Q: What does DFT (LDA) give for Cl replacing B in AlB2-type yttrium diboride (1-in-16 doping, with -1% equibiaxial strain parallel to (0001))?
A: The average DOS within approximately ±0.4 eV of the Fermi level is 0.268 states/eV per atom.

Task: estimate the HSE06@PBE result for the (100) surface of GeO$_{4}$Si (Pmn2$_{1}$) (slab thickness = 7.0 Å).
Answer: calculated E$_{g}$^dir 2.841 eV

Q: What does MACE-MPA-0 (machine-learned potential) give for AlBiLaO$_{6}$Sc (R3)?
A: The polycrystalline shear wave velocity is 2.772 km s⁻¹ and the θ$_{D}$^el is 390.9 K.

In experiments on bulk NbAs (I41md), the band gap is 0 eV (a metal, no gap).
Task: estimate the DFT-PBEsol result for the (110) surface of niobium arsenide (I4$_{1}$md) (slab thickness = 8.5 Å).
Answer: calculated band-gap energy 0.00 eV

Q: What does DFT (LDA) give for a neutral vacant Sn site (next to 1 S and 5 Se) in S$_{3}$Se$_{5}$Sn$_{2}$Zr$_{2}$ (P1) (24-atom host supercell, chemical potentials taken from the elemental phases) (remark: doubtful: it includes the strain energy of another functional's geometry)?
A: The E$_{f}$ is 3.85 eV.

Q: What does DFT (LDA) give for Mo$_{3}$NaS$_{3}$ (P6$_{3}$/m) (remark: doubtful: it includes the strain energy of another functional's geometry)?
A: The E$_{f}$ is -0.81 eV atom⁻¹.

Q: What does SCAN give for a (10-10) film of Al6C3SeS2 (about 10 Å thick ({11-20} on the underlying hexagonal axes), with In for the outermost Al)?
A: The calculated band-gap energy is 1.14 eV.

Q: What does DFT (LDA) give for a sheet of NiSe (P4/nmm) (1 layer) (remark: doubtful)?
A: The average DOS within approximately ±0.2 eV of the Fermi level is 1.696 states/eV per atom.

Q: What does SevenNet-l3i5 (machine-learned potential) give for GeHfO$_{8}$SiSn (Pmmm)?
A: The isotropic shear modulus μ (Hill approximation) is 100.6 GPa, the E$_{Hill}$ is 260.7 GPa, the highest phonon frequency at q = 0 for the cell used in the calculation is 878.0 cm⁻¹, the VRH Poisson's ratio is 0.296, the polycrystalline P-wave velocity is 7.211 km s⁻¹ and the polycrystalline shear wave velocity is 3.885 km s⁻¹.

Task: estimate the DFT-r2SCAN result for the (010) surface of Cd$_{5}$SeTe$_{4}$ (R3m) (slab thickness = 9.1 Å).
Answer: CBM depth below vacuum 3.75 eV

Task: estimate the DFT-PBEsol result for the (100) surface of SnSiO4 (Pmn21) (8.9 Å film).
Answer: valence band maximum below the vacuum level 6.41 eV

Task: estimate the DFT-PBEsol result for the (010) surface of CoFe (Cmmm) (slab thickness = 6.0 Å).
Answer: average DOS within approximately ±0.2 eV of the Fermi level 0.888 states/eV per atom, spin polarisation in the vicinity of the Fermi level -57.23 % and largest single-site spin moment (m$_{max}$) 2.738 μ_B

Q: What does DFT-PBEsol give for the (11-20) surface of In$_{2}$NP (R3m) (slab thickness = 3.8 Å)?
A: The CBM depth below vacuum is 3.95 eV.

Q: What does DFT-PBEsol give for a neutral Sn-on-Se antisite (site 1 of 2) in Pb3Sn2S3Se2 (Cm) (30-atom cell)?
A: The average outward movement of the atoms coordinating the defect site is 0.005 Å and the largest displacement of a host atom is 0.095 Å.

Task: estimate the DFT (LDA) result for FeMnTe$_{2}$ (P-3m1).
Answer: average DOS within approximately ±0.2 eV of the Fermi level 0.734 states/eV per atom, spin polarisation in the vicinity of the Fermi level -10.08 % and largest single-site spin moment (m$_{max}$) 3.223 μ_B

Task: estimate the DFT-PBEsol result for a neutral N vacancy (site 3 of 6) in InAl2N3 (P3m1) (36-atom cell).
Answer: average outward movement of the atoms coordinating the defect site -0.115 Å and largest displacement of a host atom 0.179 Å